Q: What does DFT (r2SCAN) give for Y$_6$AlN$_7$ (I4/mmm, #139)?
A: The atomic volume is 14.0 Å³/atom.

When C2H2N2S2 (Pbca) at ambient pressure is measured, the volume is 14.53 Å³/atom (296 K, diffraction).
Task: estimate the CHGNet 0.3.0+D3(BJ) (machine-learned potential) result for C2H2N2S2 (Pbca) (at 4.5 GPa).
Answer: atomic volume 10.0 Å³/atom